{"formula": "tetragonal BiAgCs₂I₂Br₄", "sg": "I4/mmm", "experiment": "BiAgCs2I2Br4 (alloy, Fm-3m): band gap 2.2 eV (film, optical absorption)", "xc": "HSE06@PBE", "calculated band gap [eV]": 1.7}
{"formula": "tetragonal SnHg₂Rb₂I₄(101) surface", "sg": "I4/mmm", "case": "12.5 Å film", "xc": "MACE-MPA-0 (machine-learned potential)", "surface energy [J/m2]": 0.1}
{"formula": "orthorhombic Ta₂Hf₂C₃N", "sg": "Pmmm", "case": "neutral vacancy on the Hf sublattice (V_Hf) (next to 4 C and 2 N), 32-atom cell, from the pure elements", "xc": "PBEsol", "formation energy [eV]": 5.8}
{"formula": "tetragonal Ni₄Pt₄Co(100) surface", "sg": "I4/mmm", "case": "11.9 Å film", "xc": "r2SCAN", "work function [eV]": 4.8}
{"formula": "orthorhombic Sn₃Au₂Ag₂Pd₅", "sg": "Imm2", "xc": "PET-MAD-S 1.6 (machine-learned potential)", "shear modulus (Hill average) [GPa]": 23.76, "Young's modulus (Hill average) [GPa]": 66.46, "highest zone-centre vibration of the computed cell [cm⁻¹]": 174.1, "Poisson's ratio (Hill average)": 0.399, "longitudinal speed of sound in a polycrystal [km/s]": 3.435, "transverse speed of sound in a polycrystal [km/s]": 1.409}
{"formula": "monoclinic Al₃Ga₂In₃P₈", "sg": "Pm", "case": "neutral P interstitial (Pᵢ), 32-atom cell, from the pure elements", "xc": "LDA", "remark": "doubtful: it includes the strain energy of another functional's geometry", "formation energy [eV]": 2.7}
{"formula": "hexagonal NiHfGe(101̄0) surface", "sg": "P6₃mc", "case": "10.6 Å film", "xc": "r2SCAN", "surface energy [J/m2]": 2.4}
{"formula": "Y2PdGa7", "sg": "P4mm", "xc": "r2SCAN", "density of states within about 0.4 eV of the Fermi level [states/eV per atom]": 0.270}
{"formula": "ScHfRhZn", "sg": "P4mm", "xc": "LDA", "formation energy [eV/atom]": -0.6}
{"formula": "tetradymite-type Bi2Te2Se", "sg": "R-3m", "case": "Sc substituting for Bi, 1 in 14", "xc": "PBEsol", "remark": "doubtful: it includes the strain energy of another functional's geometry", "substitution energy [eV]": -2.5}
{"formula": "orthorhombic MoW₅Ta₆", "sg": "Immm", "case": "neutral vacancy on the Ta sublattice (V_Ta) (next to 1 Mo and 7 W), 24-atom cell", "xc": "r2SCAN", "mean outward shift of the defect site's first shell of neighbours [Å]": -0.062, "largest shift of a host atom [Å]": 0.070}
{"formula": "rhombohedral In₄P₃Sb(112̄0) surface", "sg": "R3m", "case": "6.4 Å film", "xc": "LDA", "remark": "doubtful: it includes the strain energy of another functional's geometry", "surface energy [J/m2]": 0.7}
{"formula": "Hf5Nb3In4", "sg": "Cm", "xc": "HSE06", "calculated band gap [eV]": 0.0}
{"formula": "rhombohedral Cu₂Pt₃", "sg": "R3̄m", "xc": "LDA", "remark": "doubtful: it includes the strain energy of another functional's geometry", "formation energy [eV/atom]": -0.1}
{"formula": "hexagonal Sn₃Hf₅", "sg": "P6₃/mcm", "case": "neutral interstitial B (Bᵢ), 32-atom cell", "xc": "r2SCAN", "density of states within about 0.4 eV of the Fermi level [states/eV per atom]": 0.525}
{"formula": "orthorhombic WUB₄", "sg": "Cmmm", "case": "substitutional Zr on the U site (Zr_U), 1 in 4", "xc": "HSE06", "density of states within about 0.4 eV of the Fermi level [states/eV per atom]": 0.264, "spin polarisation near the Fermi level [%]": 0.41, "largest spin moment on one atom [μB]": 1.549}
{"formula": "alpha-Zn₃P₂", "sg": "P4₂/nmc", "case": "substitutional Se on the Zn site (Se_Zn) (site 3 of 3), 1 in 24", "xc": "PBEsol", "substitution energy [eV]": 1.2}
{"formula": "tetragonal Ni₁₅FeMn₄", "sg": "P4/mmm", "xc": "PBEsol", "formation energy [eV/atom]": -0.1}
{"formula": "PtCu6", "sg": "I4/mmm", "case": "(001) surface, 11.4 Å film", "xc": "r2SCAN", "density of states within about 0.2 eV of the Fermi level [states/eV per atom]": 0.319}
{"formula": "WMo", "sg": "Amm2", "case": "neutral Mo vacancy (site 1 of 3), 36-atom cell, Mo-rich", "xc": "WC", "remark": "doubtful: it includes the strain energy of another functional's geometry", "formation energy [eV]": 3.5}
{"formula": "hexagonal TmH₃", "sg": "P6₃/mmc", "xc": "PBEsol", "density of states within about 0.4 eV of the Fermi level [states/eV per atom]": 1.415, "spin polarisation near the Fermi level [%]": -94.78, "largest spin moment on one atom [μB]": 1.658}
{"formula": "SnCu₂Br₆", "case": "neutral Sn-on-Cu antisite defect (Sn_Cu) in a sheet, 36-atom cell", "xc": "HSE06", "remark": "doubtful: the step to a band edge, which was taken from another method's bands, may not hold here", "work function [eV]": 5.4}
{"formula": "tetragonal AlNi₂O₄", "sg": "I4₁/amd", "case": "substitutional Zn on the Al site (Zn_Al), 1 in 4", "xc": "HSE06", "remark": "doubtful: the run may have ended in a false, metastable or unconverged electronic or spin state", "density of states within about 0.4 eV of the Fermi level [states/eV per atom]": 0.089, "largest spin moment on one atom [μB]": 1.541}
{"formula": "tetragonal Pt₂TiScCa(100) surface", "sg": "I4̄m2", "case": "13.1 Å film", "xc": "LDA", "work function [eV]": 3.7}
{"formula": "rhombohedral CuRb₂Cs₃Sb₂", "sg": "R3̄m", "case": "neutral vacancy on the Sb sublattice (V_Sb), 32-atom cell", "xc": "r2SCAN", "net spin moment of the cell [μB]": 1, "largest spin moment on one atom [μB]": 0.063}
{"formula": "tetragonal MoZrO₄(110) surface", "sg": "I4₁/amd", "case": "3.5 Å film", "xc": "r2SCAN", "surface energy [J/m2]": 1.1}
{"formula": "Cd5S2Se2Te", "sg": "Cm", "xc": "r2SCAN", "hole mass (harmonic mean over directions) [m_e]": 0.308}
{"formula": "trigonal Ni₅Pd₂Co₇", "sg": "P3m1", "xc": "EAM (force field)", "bulk modulus [GPa]": 167}
{"formula": "rhombohedral Sc₈Ge₃BiTe₄", "sg": "R3̄m", "case": "substitutional Al on the Ge site (Al_Ge), 1 in 6", "xc": "PET-OMAD-S (machine-learned potential)", "substitution energy [eV]": 2.3}
{"formula": "tetragonal Ti₅Se₄", "sg": "I4/m", "case": "substitutional Ce on the Ti site (Ce_Ti) (12-fold site), 1 in 15", "xc": "LDA", "density of states within about 0.4 eV of the Fermi level [states/eV per atom]": 0.762}
{"formula": "tetragonal PdCo₈", "sg": "I4/mmm", "xc": "LDA", "density of states within about 0.4 eV of the Fermi level [states/eV per atom]": 1.227, "spin polarisation near the Fermi level [%]": -48.92, "largest spin moment on one atom [μB]": 1.640}
{"formula": "monoclinic Co₂MoTi₃SiGe₂", "sg": "Pm", "xc": "r2SCAN", "mean distance from Si to its 9 nearest neighbours [Å]": 2.528, "mean distance from Ge to its 9 nearest neighbours [Å]": 2.545}